{"compound": "demicheleite-(Br) (BiSBr)", "space_group": "Pnma", "method": "r²SCAN+rVV10", "electron band mass [mₑ]": 0.41}
{"compound": "Al4PAs2Sb", "space_group": "Cm", "method": "PBEsol", "remark": "without LO-TO splitting", "highest optical phonon frequency at Γ [cm^-1]": 407}
{"compound": "ordered Sn₀.₃₇₅Si₀.₆₂₅", "space_group": "P-43m, No. 215", "system": "at p = 2 GPa", "method": "r2SCAN", "hole eff. mass (directional harmonic avg.) [mₑ]": 0.175}
{"compound": "In₃Ga₂AlSb₆", "space_group": "P3m1, No. 156", "system": "P3m1-ordered, unlike-pair fraction 12%", "method": "MACE-MPA-0 (machine-learned potential)", "energy per atom referenced to the P3m1-ordered phase with 0% unlike pairs [meV atom⁻¹]": -0.590}
{"compound": "Au₃Cu₃Sn₂", "space_group": "P-6m2, No. 187", "method": "r2SCAN", "ΔHf [eV per atom]": 0.05}
{"compound": "RbVCrO₆", "space_group": "Imma, No. 74", "method": "RPBE", "computed band gap Eg [eV]": 0.62}
{"compound": "ordered AlP₀.₅As₀.₅", "space_group": "R3m, No. 160", "method": "PBE", "electron band mass [mₑ]": 0.32}
{"compound": "PtNi₃Ga₄", "space_group": "R3, No. 146", "system": "(0001) biaxial strain, ε = +1%", "method": "PET-MAD-S 1.6 (machine-learned potential)", "cell volume per atom [Å^3/atom]": 13.2}
{"compound": "ordered Si₀.₅Ge₀.₅", "space_group": "I-4m2, No. 119", "method": "PBEsol", "ΔHf [eV per atom]": 0.22}
{"compound": "SnSi₄CGe₄", "space_group": "R3m, No. 160", "method": "PET-MAD-S 1.6 (machine-learned potential)", "frequency of the lowest Γ-point optical mode (negative values denote imaginary frequencies) [cm^-1]": 45.85}
{"compound": "RuNi₃Si₄", "space_group": "Pm, No. 6", "method": "MACE-MPA-0 (machine-learned potential)", "Hill-averaged shear modulus GH [GPa]": 82.66, "Young's modulus E in the Hill approximation [GPa]": 213.4, "Poisson's ratio (Hill)": 0.291, "aggregate compressional wave velocity VP [km/s]": 6.617, "transverse sound velocity vt of the polycrystalline aggregate [km/s]": 3.593, "elastic Debye temperature θD [K]": 512.5}
{"compound": "Föppl-structure dilithium peroxide", "system": "(0001) biaxial strain, ε = +0.75%", "method": "r2SCAN", "computed minimum direct band gap [eV]": 2.855, "measured": "unstrained LiO (P63/mmc): optical gap = 3.0 eV (powder, 295 K, UV/Vis diffuse reflectance)"}
{"compound": "La2TiRuO6", "space_group": "P4/mmm", "method": "PBEsol", "density [g/cm³]": 7.218, "⟨dNN⟩ [angstrom]": 2.090, "a-axis length [angstrom]": 3.947, "c-axis lattice parameter [angstrom]": 7.720, "⟨d⟩ from the Ru site to its 6 NNs [angstrom]": 1.974}
{"compound": "WAlN₂", "space_group": "P3m1, No. 156", "method": "PBE", "density of electronic states g(E) within roughly 0.2 eV on either side of the Fermi level [states/eV per atom]": 0.677, "average vF [10⁵ m/s]": 2.429}
{"compound": "ordered W₀.₅Mo₀.₅N", "space_group": "Pmm2, No. 25", "system": "(010) biaxial strain, ε = +1.5%", "method": "PBE", "cell volume per atom [Å^3/atom]": 10.5}
{"compound": "CdHgSeTe", "space_group": "P3m1, No. 156", "method": "r2SCAN", "cell volume per atom [Å^3/atom]": 32.3}
{"compound": "GeBi2Te4", "space_group": "I-4m2", "method": "PBEsol", "cell volume per atom [Å^3/atom]": 32.2, "measured": "GeBi2Te4 (R-3m): volume = 29.61 Å³/atom (diffraction)"}
{"compound": "InNiBr₃", "space_group": "Pnma, No. 62", "method": "PBEsol", "ΔHf [eV per atom]": -0.58}
{"compound": "CoNiGeSi", "space_group": "P2₁, No. 4", "system": "+3% uniaxial deformation along [010], cell otherwise fixed", "method": "PBEsol", "density of electronic states g(E) within roughly 0.2 eV on either side of the Fermi level [states/eV per atom]": 0.479, "strain energy [meV atom⁻¹]": 8.709, "uniaxial stress σ (positive in tension) [GPa]": 7.499}
{"compound": "GeSb2Se4", "system": "sheet", "method": "PBE0@PBE", "remark": "doubtful", "ionization potential (IP) [eV]": 5.37}
{"compound": "ordered GaP₀.₆As₀.₄", "space_group": "R3m, No. 160", "method": "HSE06+D3(BJ)", "computed band gap Eg [eV]": 1.71, "measured": "GaP0.6As0.4 (alloy, F-43m): band gap = 2.1 eV (300 K)"}
{"compound": "lead monoselenide (PbSe)", "space_group": "Cmcm, No. 63", "system": "keeping the PbS lattice", "method": "HSEsol", "remark": "doubtful", "computed band gap Eg [eV]": 0.85, "measured": "unstrained PbSe (halite, Fm-3m): band gap = 0.27 eV"}
{"compound": "TaSSe", "space_group": "R3m, No. 160", "method": "optB88-vdW", "ΔHf [eV per atom]": -1.08}
{"compound": "In2Ga3AlN6", "space_group": "Cm", "method": "HSE06@PBE", "computed band gap Eg [eV]": 2.15}